1. CaGa$_2$S$_2$Se$_2$ (space group #66): r2SCAN formation energy -1.22 eV/atom
2. CsNi$_2$P$_2$ (space group #139): r2SCAN formation energy -0.58 eV/atom
3. PaTc$_2$Th (space group #225): r2SCAN formation energy -0.06 eV/atom
4. ClLuO (space group #166): r2SCAN+D4 formation energy -3.44 eV/atom [experimental value: formation enthalpy = -987.3 kJ/mol, or -3.411 eV/atom (solution calorimetry in 1.000 N HCl)]
5. Bi2CdTcO6 (space group R3): vdW-DF3-opt2 formation energy -1.35 eV/atom
6. ClEu$_2$H$_3$ (space group #164): r2SCAN formation energy -1.22 eV/atom
7. AgBr$_5$Pb$_2$ (space group #15): HSE06+D3 formation energy -0.84 eV/atom
8. AgAu$_3$Sc (space group #8): PBEsol formation energy -0.53 eV/atom
9. SbBO3 (space group Cc): r2SCAN formation energy -1.94 eV/atom
10. O$_7$P$_2$Te (space group #14): r2SCAN+rVV10 formation energy -1.94 eV/atom [experimental value: O7P2Te (phase not stated): formation enthalpy = -1925.9 kJ/mol (298 K)]
11. HSTl (space group #87): HSE06 formation energy -0.25 eV/atom
12. Rb$_2$O$_2$·2H$_2$O (space group #71): r2SCAN+rVV10 formation energy -1.18 eV/atom
13. GaPdSb (space group #216): r2SCAN formation energy -0.34 eV/atom
14. AgLi$_{10}$N$_3$ (space group #187): r2SCAN+rVV10 formation energy -0.39 eV/atom
15. NaLi3I4 (space group Pca21): r2SCAN+rVV10 formation energy -1.36 eV/atom
16. AlTe$_2$Tl (space group #140): r2SCAN+rVV10 formation energy -0.55 eV/atom
17. Li$_3$NbO$_4$ (space group #59): HSE06 formation energy -2.51 eV/atom
18. Cs2Pb2Si4O11 (space group P1): r2SCAN formation energy -2.52 eV/atom
19. Rb2CaSiO4 (space group I-4): r2SCAN formation energy -2.66 eV/atom
20. LaReN3 (space group R-3c): r2SCAN formation energy -0.94 eV/atom
21. tetragonal BCr: r2SCAN formation energy -0.42 eV/atom [experimental value: BCr (orthorhombic, Cmcm): formation enthalpy = -75.4 kJ/mol]
22. Mg$_2$O$_{12}$Re$_2$W (space group #14): r2SCAN formation energy -2.23 eV/atom
23. NaVO3 (space group R-3): r2SCAN formation energy -2.45 eV/atom [experimental value: NaVO3 (C2/c): formation enthalpy = -1145.8 kJ/mol, or -2.3751 eV/atom (298 K)]
24. As$_3$GeHf$_2$ (space group #115): r2SCAN formation energy -0.79 eV/atom